Computed values

Crystal; Symmetry; Case; Method; Result; observed
KNaLiAg3P2; R3m, no. 160; -; DFT (r2SCAN); volume 22.2 Å³ per atom; -
pseudobrookite-type MgTi2O5; -; ε_biax = -1.6% in the (010) plane; GFN1-xTB (tight binding); volume 9.8 Å³ per atom; unstrained MgTi2O5 (Cmcm): volume 11.37 Å³/atom (diffraction)
Rh5Cu; P-3m1; -; hybrid DFT (HSE06); volume 13.3 Å³ per atom; -
GeSi11; P31m, no. 157; -; hybrid DFT (HSE06); calculated band gap 0.98 eV; -